GGA-PBEsol gives RhCsF$_{6}$ (No. 148) a magnetic moment of 0.25 μB per atom.

MS0 gives LaScN2 (Cmmm) (keeping the YScN2 lattice) a density of states within about 0.4 eV of the Fermi level of 0.125 states/eV per atom.

GGA-PBEsol gives Sc$_{5}$C$_{3}$N (No. 186) (shear strain of +3% between the [0001] and [1$\bar{1}$00] directions) (remark: doubtful: differences from other cells or methods may come from unequal k-meshes, smearings or other settings) a lowest optical phonon at the zone centre (negative if imaginary) of 36.06 cm⁻¹.

GGA-PBEsol predicts that Sn$_{2}$Pb$_{5}$S$_{5}$Se$_{2}$ (No. 160) has a volume of 25.9 Å³ per atom.

GGA-PBEsol predicts that Cs2RbKCl3F (Pm) has a mean electronic relative permittivity of 2.376 and a long-wavelength refractive index (mean over directions) of 1.542.

r²SCAN gives Al$_{4}$GaInAs$_{6}$ (No. 156) (remark: without LO-TO splitting) a highest zone-center phonon of 382 cm⁻¹.

SCAN+rVV10 gives YSi$_{2}$ (No. 191) ([1$\bar{1}$00] axis strained uniaxially by +1.2%) a volume of 18.7 Å³ per atom. In the lab, unstrained YSi2 (P6/mmm) shows a volume of 17.53 Å³/atom (diffraction).

GGA-PBEsol predicts that Al$_{2}$BaSe$_{2}$Te$_{2}$ (No. 66) ([100] axis strained uniaxially by -1%) has a computed band gap of 2.05 eV.

HSE predicts that MgGeN$_{2}$ (No. 166) (-3% (10$\bar{1}$0) biaxial strain) has a computed band gap of 3.89 eV. In the lab, MgGeN2 (Pna21) shows a band gap of 4.28 eV (film, optical transmittance).

GGA-PBEsol predicts that CsNaPH (P3m1) (at 1 GPa) has a lowest optical phonon at the zone centre (negative if imaginary) of 98.98 cm⁻¹, a mean electronic relative permittivity of 4.995 and a long-wavelength refractive index (mean over directions) of 2.235.

GGA-PBEsol predicts that ordered FeAl$_{0.5}$Ga$_{1.5}$ (No. 5) has a magnetic moment of 0.00 μB per atom.

AM05 predicts that RhAgCs$_{2}$Cl$_{6}$ (No. 164) (+2% (10$\bar{1}$0) biaxial strain) has a mean electronic relative permittivity of 3.210 and a long-wavelength refractive index (mean over directions) of 1.792.

HSE predicts that Ag3ZnIn2 (P4/mmm) (remark: without LO-TO splitting) has a highest zone-center phonon of 141 cm⁻¹.

r2SCAN+SOC gives GaV$_{3}$C$_{2}$ (No. 194) a computed band gap of 0.00 eV.

r²SCAN gives MgCd3Se2S2 (Cmm2) a computed band gap of 1.74 eV.

GGA-PBEsol predicts that Sn$_{2}$Ir$_{4}$Cu$_{3}$ (No. 164) (at the lattice parameters of Cu$_{3}$Ir$_{4}$Ge$_{2}$) (remark: without LO-TO splitting) has a highest zone-center phonon of 266 cm⁻¹.